First-principles data

Formula & Symmetry & Case & Theory & Remark & Result & measured \\
\hline
KCdCO$_{3}$F & #188 & Rb at the K position, on 1 of 6 sublattice sites & DD-RSH-CAM & - & calculated widest gap in the density of states around E$_{F}$ 8.162 eV; calculated occupied-unoccupied gap 8.162 eV & undoped KCdCO3F (P-6m2): optical gap = 5.46 eV (powder, UV-vis diffuse reflectance) \\
CdSb2 & P-3m1 & (0001) surface, 21.9 Å film & HSE06 & doubtful: it includes the strain energy of another functional's geometry & surface formation energy 0.89 J/m2 & - \\